AgZrHf (I4mm), (110) face, 11.3-Å-thick slab by HISS (remark: doubtful: it includes the strain energy of another functional's geometry) => E_surf 2.10 J m⁻²
Mg4Au3Ge (P4/mmm), neutral Ge-on-Mg antisite (next to 8 Au and 6 Mg), 32-atom cell, from the pure elements by PBEsol => E_f 1.37 eV
NbCs₂SeCl₅ (I4mm) by PET-OMAD-S+D3(BJ) (machine-learned potential) => cell volume per atom 27.6 A^3/atom
Sc₂YN₃ (P4/nmm), (100) face, 9.8-Å-thick slab by r²SCAN => E_surf 2.44 J m⁻²
TiZrHfTe₃Se₃ (Cm) by r2SCAN+D3(BJ) => cell volume per atom 27.1 A^3/atom
Ge9C (R3m), Ga substituting for Ge (site 8 of 9), 1 in 36 by vdW-DF3-opt2 (remark: doubtful: it includes the strain energy of another functional's geometry) => substitution energy 0.16 eV
Al₂Cu₄Ni (Cm) by HSE06 => near-Fermi-level density of states (DOS, window half-width ≈ 0.2 eV) 0.246 states/eV per atom
Au5Cu (P-62m), (10-10) surface, 12.7 Å film by r2SCAN+SOC (remark: doubtful) => vacuum work function 4.97 eV
K3In2Br5 (I4/mmm), (110) surface, 13.0 Å film by HSE06 => ionization energy 5.14 eV
Al₅Mo (R3̄c), substitutional nickel on the aluminum site (NiAl) (next to 9 Al and 3 Mo), 1/40 substitution by r²SCAN => cell length a 4.906 Å, lattice parameter c 26.02 Å, average distance from the dopant site to its 12 nearest neighbors 2.722 Å, ΔV_atom/V_atom -0.596 %
Al₃Ru (P4₂/mnm), substitutional boron on the aluminum site (BAl) (9-fold site), 1/24 substitution by r²SCAN => substitution energy 2.12 eV
ordered Rb₀.₅Li₀.₅Cl (Cmcm), (100) face, 4.1-Å-thick slab by HSEsol => ionization energy 7.55 eV
LaH₂I (P3̄m1), free-standing 2D crystal, layer count 1 by rVV10 => ionization energy 6.24 eV
Cu₂Co₂YMg (Imm2) by SevenNet-l3i5 (machine-learned potential) => cell volume per atom 14.9 A^3/atom
CsHSe, (100) film, about 10 Å thick (on the ordered crystal's own axes), with Na for the outermost Cs by PBEsol+D3(BJ) => ionization energy 4.72 eV
Cs2MoOCl5 (I4mm), (100) surface, 14.3 Å film by LDA => maximum local spin moment 0.786 Bohr magnetons
NiLi₂O₃ (C2/m), substitutional cobalt on the nickel site (CoNi), 1/12 substitution by MS1 => net magnetic moment of the simulation cell (spin only) 1 Bohr magnetons, maximum local spin moment 0.847 Bohr magnetons
stannic sulfide (R3̄m), substitutional tantalum on the tin site (TaSn) (site 2 of 2), 1/12 substitution by TM (remark: doubtful: it includes the strain energy of another functional's geometry) => substitution energy -1.02 eV
Sn₂NiMg (Cmmm), (100) face, 11.5-Å-thick slab by HSE06 (remark: doubtful: it includes the strain energy of another functional's geometry) => E_surf 0.82 J m⁻²
Ni₅Pt₄Mn (P4/m), (101) face, 9.2-Å-thick slab by r²SCAN => magnetic moment per atom 1.00 μ_B/atom
Sc3NiZn2 (Cmmm) by MS-PBEl => near-Fermi-level density of states (DOS, window half-width ≈ 0.2 eV) 0.670 states/eV per atom
CsCl-type ruthenium monosilicide, substitutional antimony on the silicon site (SbSi), 1/16 substitution by LDA (remark: doubtful) => substitution energy 2.84 eV
barium indium oxide (P4/mmm), substitutional mercury on the indium site (HgIn), 1/8 substitution by PBEsol0 (remark: doubtful) => net magnetic moment of the simulation cell (spin only) 0.500 Bohr magnetons, maximum local spin moment 0.111 Bohr magnetons
AlGaInP₃ (Cc) by PBEsol => calculated largest spacing between adjacent energy levels near the Fermi level 1.516 eV, calculated E_gap (HOMO-LUMO) 1.516 eV
GaCu₂PdSc₄ (R3̄m), (101̄0) face, 5.3-Å-thick slab by PBEsol => vacuum work function 3.49 eV
α-trizinc diphosphide by MACE-MPA-0 (machine-learned potential) => E_form -0.20 eV/atom; vs lab value: formation enthalpy -160 kJ/mol (298 K, thermochemical tables)
Pt₃Ru₂ (R3̄m), substitutional silver on the platinum site (AgPt) (next to 12 Pt), 1/21 substitution by PBEsol => near-Fermi-level density of states (DOS, window half-width ≈ 0.4 eV) 1.028 states/eV per atom
Fe2Ir5Ni2, (001) film, about 11 Å thick (on the ordered crystal's own axes), with Cu for the outermost Fe by PBEsol => mean distance to the closest neighbouring atom 2.554 Å, thickness t measured between outermost atomic centres 9.311 Å, substituent–host nearest-neighbor distance in the film 2.615 Å
ordered Sn₀.₁₂₅Ge₀.₇₅Si₀.₁₂₅ (I4̄) by PBEsol => reflectance at 589 nm 45.99 %, index of refraction n for 589 nm light 4.362, extinction coefficient k at 589 nm 1.886, index of refraction n for 193 nm light 0.713, extinction coefficient k at 193 nm 2.452, strong-absorption edge at α = 10 × 10⁴ cm⁻¹ 1.228 eV
orthorhombic perovskite scandium orthoaluminate, (100) face, 5.2-Å-thick slab by PBEsol => electron affinity χ 2.77 eV
Ga5AlN6 (Pm), neutral Ga vacancy (site 1 of 5), 24-atom cell by HSE06 (remark: doubtful) => calculated largest spacing between adjacent energy levels near the Fermi level 0.964 eV
Mg2RhAl3 (P63/mmc), neutral Mg vacancy, 36-atom cell by PBEsol => near-Fermi-level density of states (DOS, window half-width ≈ 0.4 eV) 0.419 states/eV per atom